[MACE-MPA-0 (machine-learned potential)] Co7Mo3Ti3 (R3m, No. 160) (remark: without LO-TO splitting): top zone-centre optical mode = 306 cm^-1
[DFT-PBE] Cd2P2Pb (P-4m2, No. 115) (remark: without LO-TO splitting): top zone-centre optical mode = 206 cm^-1
[PET-OMat-S (machine-learned potential)] 3R-CuInO2, -3% biaxial strain in the (0001) plane, other dimensions held (remark: without LO-TO splitting): top zone-centre optical mode = 672 cm^-1 [experiment: unstrained CuInO2 (3-layer polytype, R-3m): highest zone-centre phonon 678 cm⁻¹ (powder, Raman)]
[PET-OMat-S (machine-learned potential)] AgGaY2 (P4/mmm, No. 123), at 6 GPa (remark: without LO-TO splitting): top zone-centre optical mode = 168 cm^-1
[PET-MAD-S 1.6+D3(BJ) (machine-learned potential)] BiSb3SeTe5 (R3m) (remark: without LO-TO splitting): top zone-centre optical mode = 187 cm^-1
[SevenNet-l3i5 (machine-learned potential)] Ba3O9Ru2Sn (Cmmm, No. 65) (remark: without LO-TO splitting): top zone-centre optical mode = 637 cm^-1
[DFT (LDA)] N2TaTi (P4/mmm, No. 123), +1.6% biaxial strain in the (001) plane (remark: without LO-TO splitting): top zone-centre optical mode = 570 cm^-1
[PBE+D3(BJ)] Hf3SSe5 (P3m1, No. 156), at 2 GPa (remark: without LO-TO splitting): top zone-centre optical mode = 312 cm^-1
[optB88-vdW] MoS4Ta (P-6m2, No. 187) (remark: without LO-TO splitting): top zone-centre optical mode = 434 cm^-1
[DFT-PBEsol] WSSe, sheet, +0.75% biaxial strain in its plane (remark: without LO-TO splitting): top zone-centre optical mode = 416 cm^-1
[DFT (LDA)] AlO6Pb2Ta (P4/mmm, No. 123) (remark: without LO-TO splitting): top zone-centre optical mode = 759 cm^-1
[DFT (r2SCAN)] AlO4P (I-4, No. 82), -0.75% biaxial strain in the (001) plane (remark: without LO-TO splitting): top zone-centre optical mode = 1113 cm^-1